Calculated properties

r2SCAN predicts that Co2Fe9Y3B4 (P6/mmm) has a largest atomic moment of 2.51 μB, a magnetisation of 0.57 T, a size of the spin polarisation at Fermi level of 53 % and a lead of parallel spins over the best other order of -35 meV per magnetic atom. r2SCAN predicts that BeSiO3 (R-3m) has a calculated least direct gap of 6.77 eV. Experiment gives V2O5 (Pmmn) a bulk modulus of 50 GPa. r2SCAN predicts that α-V2O5 (Pmmn) has a bulk modulus of 65 GPa. In experiments on Be2SiO4 (R-3), the volume is 8.85 Å³/atom (diffraction). r2SCAN predicts that Be2SiO4 (I-4) has a volume of 8.5 Å³/atom.